First-principles data

ZrS [P4/nmm, no. 129] | revPBE | mean density of states in a window of roughly ±0.2 eV centred on EF: 0.713 states/eV per atom
Ta3Mo2CrN6 [C2/m, no. 12] | DFT-PBE | computed band gap: 0.00 eV
PbMnCl2I2, 2D sheet, +4.8% in-plane biaxial strain | HSE03 | electron affinity: 3.38 eV
Ta2VN3 [P-6, no. 174], -2.25% (0001) biaxial strain | DFT-PBEsol | energy relative to the unstrained structure: 23.64 meV/atom | average in-plane normal stress (+ tensile, − compressive): -16.45 GPa
3C-SiC | Tersoff (force field) | V/N: 10.1 Å^3/atom [measured: volume = 10.35 Å³/atom (diffraction)]
Co2Fe [I4/mmm, no. 139] | DFT (r2SCAN) | mean density of states in a window of roughly ±0.2 eV centred on EF: 0.680 states/eV per atom | average Fermi velocity: 4.431 10⁵ m/s | spin polarisation in the vicinity of the Fermi level: -63.67 % | largest single-site spin moment (m_max): 2.842 Bohr magnetons
TiSi3C4 [P-4m2], +2.4% uniaxial strain along [001] | DFT-PBEsol | lattice constant a: 3.106 Å | unit-cell edge length c: 9.194 Å | ρ_calc: 3.374 g cm⁻³ | average nearest-neighbor distance: 1.913 Å | distance from titanium to the closest atom in its first coordination shell: 2.022 Å | first-shell Ti bond distance (max.): 2.022 Å
Bi2OTe2, 2D sheet | PBE+D3(BJ) | ionization energy: 5.04 eV
ordered Sn0.5Si0.5C [P63mc, no. 186], -1.5% uniaxial deformation along [0001] | DFT-PBE | lattice constant a: 3.349 Å | unit-cell edge length c: 10.88 Å | ρ_calc: 5.368 g cm⁻³ | average nearest-neighbor distance: 1.957 Å | distance from carbon to the closest atom in its first coordination shell: 1.854 Å | first-shell C bond distance (max.): 2.191 Å
Pd4InBi [P-6m2, no. 187] | PET-OMat-S (machine-learned potential) | enthalpy of formation: -0.34 eV per atom
ordered Si0.5Ge0.5 [P63/mmc, no. 194] | PBE+SOC | total density of states (TDOS) at EF: 0.354 states/eV per atom | average Fermi velocity: 11.27 10⁵ m/s
VPtSe4 [C2/m, no. 12] | optB88-vdW | net magnetic moment μ: 0.20 μ_B/atom
V2S2SeTe, 2D sheet | RPBE (remark: doubtful) | work function: 4.76 eV
Ta4O5S5 [P-1, no. 2] | DFT-PBE | computed band gap: 0.00 eV
KNaFeF4 [I4mm, no. 107], +2% axial strain along [001] at fixed cross-section | DFT-PBEsol | largest single-site spin moment (m_max): 3.250 Bohr magnetons | energy relative to the unstrained structure: 1.507 meV/atom | tension-positive uniaxial stress: 1.565 GPa
BAs [P63/mmc], +3% biaxial strain in the (0001) plane | DFT (LDA) (remark: without LO-TO splitting) | highest phonon wavenumber at q = 0 (without LO–TO splitting): 753 cm^-1 [measured: unstrained BAs (zinc blende, F-43m): highest zone-centre phonon = 698 cm⁻¹ (single crystal, 294 K, Raman spectroscopy)]